Task: estimate the LDA result for paraelectric hexagonal yttrium manganate (no spin) (remark: doubtful: it includes the strain energy of another functional's geometry).
Answer: total energy relative to the ferromagnetically initialized calculation 1317 meV per Mn atom

Task: estimate the r2SCAN result for zinc-blende InSb in F-43m (+1.5% biaxial strain in the (001) plane).
Answer: calculated band gap Eg 0.00 eV
In the lab, unstrained InSb (sphalerite, F-43m) shows a band gap of 0.17 eV (300 K, direct).

Q: What does PET-OMAD-S (machine-learned potential) give for spinel MgGa2O4 in Fd-3m?
A: The V/N is 10.5 Å^3/atom.

Q: What does PBE give for orthorhombic yttrium orthotantalate in Cmmm, no. 65 (remark: doubtful)?
A: The electron effective mass is 0.90 m0.

Q: What does PET-OMat-S (machine-learned potential) give for rhombohedral LaNi₂Si in R3̄m, no. 166?
A: The V/N is 17.5 Å^3/atom.
Experiment gives LaNi2Si (R-3m) a volume of 17.63 Å³/atom (293 K, diffraction).

Task: estimate the PBE result for cubic LiRhAl₂ in Fm3̄m, no. 225.
Answer: V/N 13.8 Å^3/atom
As measured, it has a volume of 13.35 Å³/atom (diffraction).

Task: estimate the TPSS result for CrSb2 in Pnnm (remark: not the ground state; doubtful: it includes the strain energy of another functional's geometry).
Answer: E_f 0.10 eV/atom

Q: What does r2SCAN give for tetragonal PbFeO₂ in P4/mmm, no. 123?
A: The DOS at EF is 1.079 states/eV per atom, the mean magnitude of the group velocity on the Fermi surface is 1.347 10⁵ m/s, the DOS spin polarization near EF is -91.73 % and the largest single-site spin moment (m_max) is 3.448 μ_B.

Q: What does GW (G0W0 from PBEsol) give for cubic HfPtSi in F4̄3m, no. 216 (at 16 GPa)?
A: The calculated band gap Eg is 1.81 eV.

Task: estimate the HSE06@PBE result for orthorhombic Pb₂HfSnO₆ in Pmm2, no. 25 (-2% biaxial strain in the (010) plane).
Answer: calculated band gap Eg 3.96 eV

Task: estimate the PBEsol result for a freestanding sheet of ZrSn₃S₈.
Answer: orientationally averaged effective hole mass (harmonic average) 0.365 m0

Task: estimate the MACE-MPA-0 (machine-learned potential) result for MgHg5S3Se3 in Pm.
Answer: bulk modulus B 44 GPa

Task: estimate the PBE0 result for hexagonal germanium(II) sulfide in P6₃mc, no. 186.
Answer: calculated band gap Eg 2.18 eV
Experimentally, GeS (Pnma) has a band gap of 1.6 eV.

Task: estimate the PBE+U result for monoclinic gadolinium orthoniobate in C2/c, no. 15.
Answer: cell length a 7.264 angstrom, unit-cell parameter b 11.28 angstrom, lattice parameter c 5.200 angstrom and conventional-cell β 132.0 degrees
In the lab, it shows b = 11.09 Å (diffraction, on the paper's own axes).

Task: estimate the PBE+U result for rocksalt europous oxide (-1% uniaxial strain along [111]).
Answer: total magnetic moment per atom 3.50 μ_B/atom
In the lab, unstrained EuO (rock-salt, Fm-3m) shows a saturation moment per atom of 3.4 μB.

Task: estimate the PBEsol result for tetragonal SrFe₂P₂ in I4/mmm, no. 139.
Answer: density 5.473 g/cc, average nearest-neighbour interatomic distance 2.374 angstrom, cell length a 3.779 angstrom, lattice parameter c 11.10 angstrom and average distance from the P site to its 4 nearest neighbors 2.176 angstrom
As measured, it has a = 3.825, c = 11.612 Å (crystal structure determination).

Task: estimate the EAM (force field) result for orthorhombic Fe₇Pt₈Pd in Cmmm, no. 65 (remark: without LO-TO splitting).
Answer: maximum zone-center phonon frequency (no LO-TO splitting) 240 1/cm

Q: What does LDA give for orthorhombic MgAl₂ZrO₆ in Imm2, no. 44?
A: The orientationally averaged effective hole mass (harmonic average) is 1.281 m0.

Q: What does PBE0@PBE give for a freestanding sheet of Sb₂STe₂ (+2.4% biaxial strain in its plane)?
A: The calculated band gap Eg is 1.93 eV.

Q: What does r2SCAN give for tetragonal Sr₂TiPbO₆ in P4/mmm, no. 123?
A: The V/N is 13.5 Å^3/atom.

Task: estimate the PBEsol result for BiSc2InN4 in P4/mmm.
Answer: mean density of states in a window of roughly ±0.2 eV centred on EF 0.130 states/eV per atom, modulus of rigidity (Hill average) 99.37 GPa, E_VRH 249.2 GPa, elastic modulus C11 320.5 GPa, elastic modulus C12 99.56 GPa and elastic modulus C13 97.37 GPa

Task: estimate the PBEsol result for TiTaNb2Ru4 in Amm2.
Answer: cell length a 4.301 angstrom, unit-cell parameter b 6.559 angstrom, lattice parameter c 8.588 angstrom, density 11.23 g/cc and average nearest-neighbour interatomic distance 2.655 angstrom

Task: estimate the vdW-DF2 result for a sheet of As2Se3 (remark: doubtful: it includes the strain energy of another functional's geometry).
Answer: E_f 0.17 eV/atom

Task: estimate the r2SCAN+rVV10 result for 1T-vanadium(IV) sulfide (on the lattice of TiS2).
Answer: lowest q = 0 optical phonon frequency ν_opt (minus sign if imaginary) -95.69 1/cm